Simulation summary

In₂Ge₂O₇ (Fd3̄m, cubic) by SevenNet-0 (machine-learned potential) => volume 10.9 Å³/atom [experiment: In2Ge2O7 (C2/m): volume 12.54 Å³/atom (diffraction)]
LaNbVSi2C (P4/mmm) by DFT (PBEsol) => volume 16.2 Å³/atom
ZnCu₂LiSc₄ (R3̄m, rhombohedral) by DFT (LDA) => volume 16.6 Å³/atom
TaV3Co4Ge4 (Cc) by DFT (r2SCAN) => volume 12.9 Å³/atom
Al₁₂Ru₃Fe (Amm2, orthorhombic), (001) plane strained biaxially by -2.25% by SG4 => volume 16.1 Å³/atom
MoNb₂O₈ (C2/m, monoclinic) by DFT (LDA) => volume 13.6 Å³/atom
Rh3PtAl4 (Pmmm) by DFT (PBEsol) => volume 13.4 Å³/atom
Cu₆Ag₆RuCo₃ (Pm, monoclinic), +1% [100] uniaxial strain by DFT (PBEsol) => volume 13.5 Å³/atom
Ca3CoNb2O9 (P-3m1) by CHGNet 0.3.0 (machine-learned potential) => volume 12.9 Å³/atom
Ga₂Al₂Co₂Mn (Fmm2, orthorhombic) by PET-OMat-S (machine-learned potential) => volume 13.4 Å³/atom
Bi₂Sr₃Se₆ (R3̄m, rhombohedral), -1.2% [11̄00] uniaxial strain by rev-vdW-DF2 => volume 29.7 Å³/atom
PtSe₂ (R3̄m, rhombohedral) by rev-vdW-DF2 => volume 21.6 Å³/atom [experiment: PtSe2 (P-3m1): volume 20.18 Å³/atom (diffraction)]
Ge7Si (P-4m2), +2% uniaxial strain along [100] by DFT (PBEsol) => volume 22.8 Å³/atom
CuP₂CrSe₆ (C2, monoclinic) by rev-vdW-DF2 => volume 22.1 Å³/atom
Pt6ZnSb (P4/mmm), +1.2% biaxial strain in the (001) plane by DFT (PBEsol) => volume 15.5 Å³/atom
Sb₂Te₃ (P2₁/m, monoclinic) by r2SCAN+D4 => volume 35.1 Å³/atom [experiment: Sb2Te3 (R-3m): volume 31.24 Å³/atom (diffraction)]
C₃H₃N₇O₃ (P1̄, triclinic) by r2SCAN+D3(BJ) => volume 10.7 Å³/atom [experiment: volume 10.86 Å³/atom (150 K, diffraction)]
Bi₂Ba₃ (R3̄c, rhombohedral) by DFT (r2SCAN) => volume 54.2 Å³/atom
PtHfS₃Te (P3m1, trigonal), +1.5% [0001] uniaxial strain by rev-vdW-DF2 => volume 23.0 Å³/atom
Co₃AsO₈ (R3̄m, rhombohedral) by DFT (r2SCAN) => volume 10.3 Å³/atom
Ru₃FeCa₂Si₂P₂ (Iba2, orthorhombic) by PET-OMat-S (machine-learned potential) => volume 16.2 Å³/atom
TaMn2In (P4/mmm), no spin by OFR2 => volume 14.6 Å³/atom
Si₂CSn (Pmm2, orthorhombic), pressure: 1.5 GPa by PET-OMat-S (machine-learned potential) => volume 17.6 Å³/atom
MoRhO₅ (Amm2, orthorhombic), pressure: 2 GPa by DFT (PBEsol) => volume 12.6 Å³/atom